{"compound": "VNbO4", "space_group": "I-4m2", "system": "N substituting for O (next to 1 Nb and 2 V), 1 in 20", "method": "r2SCAN", "remark": "doubtful: the average over energy may be far from the value at the Fermi level itself, and can even change the other way", "density of states within about 0.4 eV of the Fermi level [states/eV per atom]": 0.248}
{"compound": "Pt3Ni5(11-20)", "space_group": "R3m", "system": "thickness t = 5.3 Å", "method": "PBEsol", "density of states within about 0.2 eV of the Fermi level [states/eV per atom]": 1.928, "spin polarisation near the Fermi level [%]": -65.89, "largest spin moment on one atom [μB]": 0.928}
{"compound": "NaAsS2(001)", "space_group": "C2/c", "system": "thickness t = 8.2 Å", "expt.": "bulk NaAsS2 (P21/c): band gap = 2.23 eV", "method": "r2SCAN", "calculated band gap [eV]": 1.3}
{"compound": "Ca3Pd2", "space_group": "P4/mbm", "system": "neutral B interstitial, 30-atom cell, Ca-rich", "method": "vdW-DF3-opt2", "remark": "doubtful: it includes the strain energy of another functional's geometry", "formation energy [eV]": 1.3}
{"compound": "Pd2Au", "space_group": "I4/mmm", "system": "V_Pd^0 center, 27-atom supercell", "method": "LDA", "density of states within about 0.4 eV of the Fermi level [states/eV per atom]": 1.251}
{"compound": "Hf5MoN6(10-10)", "space_group": "P-62m", "system": "thickness t = 13.8 Å", "method": "r2SCAN+SOC", "remark": "doubtful: it includes the strain energy of another functional's geometry", "surface energy [J/m2]": 2.7}
{"compound": "MgAgCuIn", "space_group": "F-43m", "system": "Zn substituting for In, 1 in 8", "method": "HSE06", "density of states within about 0.4 eV of the Fermi level [states/eV per atom]": 0.177}
{"compound": "SiC3O8", "space_group": "C2", "method": "mTASK", "remark": "doubtful", "hole mass (harmonic mean over directions) [m_e]": 2.840}
{"compound": "Ti3V2N4", "space_group": "C2/m", "method": "PBEsol", "volume [Å³/atom]": 10}
{"compound": "PtPdSi4(11-20)", "space_group": "R-3m", "system": "thickness t = 8.2 Å", "method": "MS-B86bl", "density of states within about 0.2 eV of the Fermi level [states/eV per atom]": 0.215}
{"compound": "Rh2CoAl4", "space_group": "P4/mmm", "system": "Ni_Rh center (site 1 of 2), substitution level 1/8", "method": "PBEsol+SOC", "density of states within about 0.4 eV of the Fermi level [states/eV per atom]": 0.466, "net spin moment of the cell [μB]": 0.568, "largest spin moment on one atom [μB]": 0.514, "largest orbital moment on one atom, in size [μB]": 0.018}
{"compound": "YTlGeBr6", "space_group": "P312", "method": "HSE06", "calculated widest gap near the Fermi level [eV]": 4.082, "calculated gap between filled and empty levels [eV]": 4.082}